DFT results

CaPbTe2 (P4/mmm), +2.4% biaxial strain in the (001) plane
functional: DFT (LDA)
hole effective mass (harmonic mean over directions): 0.151 m_0
strain-induced change in total energy: 13.16 meV atom⁻¹
direction-averaged in-plane stress σip (positive for tension): 2.657 GPa

KGaF4 (I-4m2)
functional: DFT-PBEsol
cell volume per atom: 15.9 Å³/atom
observed: KGaF4 (Pnma): volume 14.56 Å³/atom (diffraction)

HfGeSi2O8 (Pmm2)
functional: r²SCAN+rVV10
ρ: 5.856 g/cc
nearest-neighbor distance averaged over all atoms: 1.794 Å
a-axis lattice constant: 2.900 Å
b: 3.495 Å
c-axis lattice parameter: 12.18 Å
mean bond length between the Si site and its 4 nearest neighbours: 1.758 Å

HfSi5N8 (Pm), +3.6% biaxial (001) strain at constant perpendicular cell length
functional: GFN1-xTB (tight binding)
hole effective mass (harmonic mean over directions): 2.477 m_0
strain-induced change in total energy: 34.57 meV atom⁻¹
direction-averaged in-plane stress σip (positive for tension): 11.94 GPa

AgNiO2 (R-3m), at 5 GPa
functional: DFT-PBE
magnetic moment: 0.17 μB/atom

ZnSnN2 (R3m)
functional: PET-OMat-S+D3(BJ) (machine-learned potential)
lowest zone-center optical phonon frequency (negative if imaginary): 92.41 1/cm

pyrite-type SiP2 (Pa-3)
functional: PET-OMAD-S (machine-learned potential)
ΔHf: -0.20 eV per atom

TiC (Fm-3m), in the unit cell of HfC
functional: DFT-PBE
electronic density of states near the Fermi level (within about 0.2 eV): 0.177 states/eV per atom
mean carrier speed at the Fermi energy: 5.312 10⁵ m/s

ScGa3Al2N6 (P3m1)
functional: DFT-PBEsol
cell volume per atom: 11.5 Å³/atom

WCrN (P4/nmm)
functional: RPBE
electronic density of states near the Fermi level (within about 0.2 eV): 0.516 states/eV per atom

YHF (F-43m)
functional: DFT (r2SCAN)
calculated bandgap: 0.00 eV

NbCr (Cmmm)
functional: DFT-PBEsol
ρ: 8.358 g/cc
nearest-neighbor distance averaged over all atoms: 2.592 Å
a-axis lattice constant: 3.096 Å
b: 4.472 Å
c-axis lattice parameter: 4.158 Å
mean bond length between the Cr site and its 14 nearest neighbours: 2.832 Å

FePdNiPt (P4/mmm), +1.2% biaxial strain in the (001) plane
functional: MACE-MPA-0 (machine-learned potential)
strain-induced change in total energy: 2.841 meV atom⁻¹
direction-averaged in-plane stress σip (positive for tension): 2.675 GPa

PtS (P4_2/mmc), under biaxial strain of +1.5% in the (100) plane
functional: GW (G0W0 from PBE)
calculated min. direct gap: 1.153 eV
observed: PtS (tetragonal, B17, P42/mmc): band gap 0.64 eV (polycrystal, thermal gap, p-type)

PdRuSi (P-62m)
functional: DFT-PBEsol
electronic density of states near the Fermi level (within about 0.2 eV): 0.898 states/eV per atom
spin polarisation near the Fermi level: -8.34 %
largest local magnetic moment (spin contribution): 0.221 μ_B

Sr2ZrTiO6 (Pmm2)
functional: hybrid DFT (HSE06)
calculated bandgap: 4.09 eV

ScVFe4 (P-3m1)
functional: DFT-PBE
a-axis lattice constant: 4.786 Å
c-axis lattice parameter: 7.827 Å

TiVGe2 (Pmmm)
functional: DFT-PBE
ΔHf: -0.28 eV per atom

theta-Al2O3 (C2/m), -0.5% [010] uniaxial strain
functional: DFT-PBEsol
strain-induced change in total energy: 0.249 meV atom⁻¹
uniaxial stress (+ tensile, − compressive): -1.700 GPa

CeIr5 (P6/mmm)
functional: DFT (r2SCAN)
ρ: 17.59 g/cc
nearest-neighbor distance averaged over all atoms: 2.704 Å
a-axis lattice constant: 5.261 Å
c-axis lattice parameter: 4.337 Å
mean bond length between the Ce site and its 18 nearest neighbours: 3.285 Å
observed: a = 5.282, c = 4.328 Å (diffraction)

NiSi (P63/mmc)
functional: LAK
remark: doubtful: it includes the strain energy of another functional's geometry
ΔHf: 0.16 eV per atom
observed: NiSi (Pnma): formation enthalpy -89.6 kJ/mol, or -0.464 eV/atom (298 K)

CsCl-type LiPd
functional: DFT-PBEsol
ρ: 7.296 g/cc
nearest-neighbor distance averaged over all atoms: 2.559 Å
a-axis lattice constant: 2.955 Å
mean bond length between the Pd site and its 8 nearest neighbours: 2.559 Å
observed: a = 2.986 Å (diffraction)

CaCu5-type SrCu5 (P6/mmm), -2% biaxial strain in the (0001) plane
functional: DFT-PBEsol
direction-averaged in-plane stress σip (positive for tension): -2.306 GPa

LuTaO4 (P-4m2), at 1.5 GPa
functional: optB88-vdW
calculated min. direct gap: 2.746 eV